{"formula": "Sr6AlFeO2", "sg": "Fm-3m", "case": "-1.5% uniaxial strain along [111]", "xc": "GGA-PBEsol", "remark": "without LO-TO splitting", "top optical phonon [cm-1]": 307}
{"formula": "orthorhombic Rb₂PdS₂", "sg": "Immm", "xc": "GGA-PBEsol", "remark": "without LO-TO splitting", "top optical phonon [cm-1]": 319}
{"formula": "L10 NiFe", "sg": "P4/mmm", "case": "-3% uniaxial strain parallel to [100]", "xc": "HSE", "remark": "without LO-TO splitting", "top optical phonon [cm-1]": 266}
{"formula": "tetragonal TiNbPd₂", "sg": "P4/mmm", "xc": "MACE-MPA-0 (machine-learned potential)", "remark": "without LO-TO splitting", "top optical phonon [cm-1]": 225}
{"formula": "orthorhombic Freon 12", "sg": "Fdd2", "xc": "rVV10", "remark": "without LO-TO splitting", "top optical phonon [cm-1]": 1029}
{"formula": "monoclinic diyttrium triselenide", "sg": "C2/m", "case": "(001) in-plane biaxial strain of -3%", "xc": "GGA-PBEsol", "remark": "without LO-TO splitting", "top optical phonon [cm-1]": 233}
{"formula": "tetragonal WNbCu₃Al₃", "sg": "P4mm", "xc": "PET-OMAD-S (machine-learned potential)", "remark": "without LO-TO splitting", "top optical phonon [cm-1]": 364}
{"formula": "monoclinic Ga₃AlNAs₃", "sg": "Pm", "xc": "GGA-PBEsol", "remark": "without LO-TO splitting", "top optical phonon [cm-1]": 510}
{"formula": "Mg5S3Se2", "sg": "Cm", "case": "+2.4% biaxial strain in the (001) plane, other dimensions held", "xc": "r²SCAN", "remark": "without LO-TO splitting", "top optical phonon [cm-1]": 346}
{"formula": "EuMn2P2", "sg": "P-3m1", "xc": "r²SCAN", "remark": "without LO-TO splitting", "top optical phonon [cm-1]": 353}
{"formula": "orthorhombic Rh₂Sn₃Ge", "sg": "Fmm2", "xc": "GGA-PBEsol", "remark": "without LO-TO splitting", "top optical phonon [cm-1]": 247}
{"formula": "beta-elemental tin", "case": "+1% uniaxial strain parallel to [001]", "xc": "GFN1-xTB (tight binding)", "remark": "without LO-TO splitting", "top optical phonon [cm-1]": 206, "measured": "unstrained Sn (beta-Sn, body-centred tetragonal, I41/amd): highest zone-centre phonon 125.1 cm⁻¹ (300 K, Raman scattering)"}
{"formula": "cubic IrCd₂", "sg": "Fm-3m", "case": "keeping the IrIn₂ lattice", "xc": "DFT-LDA", "remark": "without LO-TO splitting", "top optical phonon [cm-1]": 149}
{"formula": "hexagonal WCo₅", "sg": "P-62m", "case": "keeping the CuCo₅ lattice", "xc": "r²SCAN", "remark": "without LO-TO splitting", "top optical phonon [cm-1]": 303}
{"formula": "rhombohedral AlGa₄As₅", "sg": "R3m", "xc": "r²SCAN", "remark": "without LO-TO splitting", "top optical phonon [cm-1]": 376}
{"formula": "Ca2HfZrSbP3", "sg": "Pm", "case": "+1% biaxial strain in the (001) plane", "xc": "r²SCAN", "remark": "without LO-TO splitting", "top optical phonon [cm-1]": 310}
{"formula": "tetragonal Mg₄PdCu", "sg": "I422", "xc": "PET-OMat-S (machine-learned potential)", "remark": "without LO-TO splitting", "top optical phonon [cm-1]": 262}
{"formula": "tetragonal InY₂Ag", "sg": "P4/mmm", "xc": "GGA-PBEsol", "remark": "without LO-TO splitting", "top optical phonon [cm-1]": 150}
{"formula": "tetragonal hafnium germanate", "sg": "I4₁/amd", "xc": "PET-OMat-S (machine-learned potential)", "remark": "without LO-TO splitting", "top optical phonon [cm-1]": 871}
{"formula": "monoclinic CdBe₃S₂Te₂", "sg": "Pm", "xc": "PET-MAD-S 1.6 (machine-learned potential)", "remark": "without LO-TO splitting", "top optical phonon [cm-1]": 570}
{"formula": "tetragonal BeZn₄S₅", "sg": "I-4m2", "case": "(001) in-plane biaxial strain of -1.2%", "xc": "GGA-PBEsol", "remark": "without LO-TO splitting", "top optical phonon [cm-1]": 572}
{"formula": "orthorhombic Mg₂Hg₂SSeTe₂", "sg": "Cmm2", "case": "keeping the Cd₂Hg₂SSeTe₂ lattice", "xc": "r²SCAN", "remark": "without LO-TO splitting", "top optical phonon [cm-1]": 300}
{"formula": "A15 trivanadium silicide", "sg": "Pm-3n", "xc": "rev-vdW-DF2", "remark": "without LO-TO splitting", "top optical phonon [cm-1]": 344}
{"formula": "triclinic PtS₂Cl₆", "sg": "P-1", "xc": "r²SCAN+D3(BJ)", "remark": "without LO-TO splitting", "top optical phonon [cm-1]": 490}
{"formula": "GdYIr3Ga", "sg": "R3m", "case": "at 8 GPa", "xc": "PET-OMat-S (machine-learned potential)", "remark": "without LO-TO splitting", "top optical phonon [cm-1]": 293}
{"formula": "anti-K2NiF4-type Ca₄Bi₂O", "xc": "r²SCAN", "remark": "without LO-TO splitting", "top optical phonon [cm-1]": 317}
{"formula": "hexagonal silver aluminium oxide", "sg": "P6₃/mmc", "case": "+2% uniaxial strain parallel to [0001]", "xc": "r²SCAN", "remark": "without LO-TO splitting", "top optical phonon [cm-1]": 791, "measured": "unstrained AgAlO2 (3-layer polytype, R-3m): highest zone-centre phonon 711 cm⁻¹ (powder, Raman)"}
{"formula": "triclinic AlPS₃Se", "sg": "P1", "case": "(001) biaxial strain, ε∥ = +1.6%, ε⊥ = 0", "xc": "r²SCAN", "remark": "without LO-TO splitting", "top optical phonon [cm-1]": 534}
{"formula": "Nb3B4", "sg": "Immm", "xc": "r²SCAN", "remark": "without LO-TO splitting", "top optical phonon [cm-1]": 744}
{"formula": "hexagonal lead monotelluride", "sg": "P6₃/mmc", "case": "(11-20) in-plane biaxial strain of +2.4%", "xc": "GFN1-xTB (tight binding)", "remark": "without LO-TO splitting", "top optical phonon [cm-1]": 159, "measured": "unstrained PbTe (Fm-3m): highest zone-centre phonon 31.69 cm⁻¹ (300 K, zone-centre TO phonon)"}
{"formula": "rhombohedral Ti₆CSb", "sg": "R-3", "xc": "MACE-MPA-0 (machine-learned potential)", "remark": "without LO-TO splitting", "top optical phonon [cm-1]": 548}
{"formula": "monoclinic NaGaAs", "sg": "C2/m", "case": "strained +2.25% in shear between [001] and [010]", "xc": "r²SCAN", "remark": "without LO-TO splitting", "top optical phonon [cm-1]": 263}